Formula  Space group  Case  Functional  Remark  Result  measured
(11-20) trigonal Al2InBP4 surface  P3m1  9.4 Å thick film  PBE0@PBE  -  ionization energy 5.75 eV  -
orthorhombic CaFCl  Pmmn  biaxially strained by +1.2% in the (100) plane  HSE06@PBE  -  calculated widest band gap in the vicinity of the Fermi level 7.398 eV; calculated occupied-unoccupied gap 7.398 eV  -
trigonal SnInAuPd3  P3m1  V_Pd^0 center (next to 3 Au, 2 In, 3 Pd and 3 Sn), 36-atom supercell, elemental reference states  DFT (PBE)  -  defect formation energy 0.61 eV  -
CaPd2As2  I4/mmm  (100) surface, 6.4 Å film  DFT (PBEsol)  doubtful  N(E) within ~0.2 eV of EF 0.400 states/eV per atom  -
triclinic NbTaAl2N4O2  P1  V_N^0 center (site 4 of 4), 30-atom simulation cell  WC  -  total spin moment ms of the cell 1 μB; maximum atom-resolved spin moment 0.493 μB  -
(110) orthorhombic Ge2N2O surface  Cmc2_1  14.8 Å thick film  HSE06@PBE  -  electron affinity 4.12 eV  -
tetragonal LaB5C  P4mm  P_C center, 1/4 substitution  DFT-LDA  doubtful: it includes the strain energy of another functional's geometry  substitution energy 2.04 eV  -
rhombohedral Si2CGe  R3m  -  revPBE  -  N(E) within ~0.2 eV of EF 0.234 states/eV per atom; average band velocity magnitude at EF 8.192 10⁵ m/s  -
corundum-type In2O3  R-3c  -  MACE-MPA-0 (machine-learned potential)  -  G_VRH 62.02 GPa; Young's modulus E in the Hill approximation 163.8 GPa; stiffness matrix element C11 260.0 GPa; stiffness matrix element C12 131.2 GPa; stiffness matrix element C13 102.0 GPa; stiffness matrix element C33 197.5 GPa  In2O3 (phase not stated): Young's modulus 160.03 GPa (film, 298 K, crystallised by plasma bombardment at -800 V bias, on glass, 30 nm indentation depth, nanoindentation)
AgP2BiSe6  R-3  -  PBE+D3(BJ)  -  cell volume per atom 24.7 Å3/atom  volume 25.30 Å³/atom (293 K, diffraction)
Li2AgP  P63/mmc  (0001) surface, 15.3 Å film  DFT (PBE)  -  electron work function 2.11 eV  -
Ta2NbP3  C2  W substituting for Ta (site 1 of 2), 1 in 10  r2SCAN meta-GGA  -  substitution energy 0.98 eV  -
HfSc3N4  Pm-3m  -  DFT (PBE)  -  E_form -1.91 eV atom⁻¹  -
monoclinic PtPdCl4  Pc  two-dimensional (2D) nanosheet, 1 monolayer  PBE+D3(BJ)  -  mean nearest-neighbour distance 2.313 Å; thickness t measured between outermost atomic centres 5.332 Å; cell parameter a 6.338 Å; cell parameter along the b axis 7.879 Å  -
B1 ScP  -  Y_Sc center, 1/16 substitution  r2SCAN meta-GGA  -  substitution energy -0.13 eV  -
(001) monoclinic IrTe2 surface  C2/m  9.0 Å thick film  DFT (PBE)  -  γ_surf 0.73 J/m^2  -
(100) tetragonal TlCu2Se2 surface  I4/mmm  3.8 Å thick film  BLYP  -  electron work function 4.64 eV  -
trigonal Mo2WS4Se2  P3m1  Mo_Se^0 center (next to 3 Mo), 36-atom supercell, elemental reference states  vdW-DF  doubtful: it includes the strain energy of another functional's geometry  defect formation energy 3.82 eV  -
BiSbTe3  -  Hg_Sb center in a sheet, 1/4 substitution  DFT (PBEsol)  -  electron work function 5.08 eV  -
HfTiO4  I-4m2  (100) surface, 5.9 Å film  HSE06 hybrid DFT  -  calculated electronic band gap 4.12 eV  HfTiO4 (orthorhombic, Pbcn): optical gap 3.42 eV (nanostructure, nanocrystalline sputtered film, allowed indirect transition, optical transmission)
monoclinic BiSbBr6  C2  -  PBE+D3(BJ)  -  mean high-frequency relative permittivity 5.038; polarization-averaged long-wavelength refractive index 2.245  -
Ga2BSb3  Cc  -  PET-MAD-S 1.6 (machine-learned potential)  -  cell volume per atom 24.7 Å3/atom  -
(100) orthorhombic Sn2Na surface  Fmmm  11.6 Å thick film  DFT (PBE)  -  electron work function 3.32 eV  -
hexagonal GaIn2N3  P6_3mc  C_N center (next to 1 Ga and 3 In), C doping level: 5.56%  DFT (PBEsol)  -  cell parameter a 3.415 Å; lattice constant c 16.84 Å; ⟨d⟩ from the doped site to its 4 NNs 2.083 Å; per-atom volume change ΔV/V0 0.455 %  -